Fe8Co (I4/mmm), neutral Co-on-Fe antisite defect (next to 2 Co and 6 Fe), 27-atom cell, Fe-rich by r2SCAN -> formation energy 0.2 eV
MgHfNi4 (F-43m), neutral Ni vacancy, 24-atom cell by PBEsol -> density of states within about 0.4 eV of the Fermi level 0.772 states/eV per atom
In3Ga2PSb4 (R3m) by HSE12 -> density of states within about 0.4 eV of the Fermi level 0.048 states/eV per atom
Ga2PAs (Pmc2_1) by LDA -> calculated widest gap near the Fermi level 0.892 eV, calculated gap between filled and empty levels 0.892 eV [observed: Ga2PAs (alloy, F-43m): band gap = 2.0 eV (300 K)]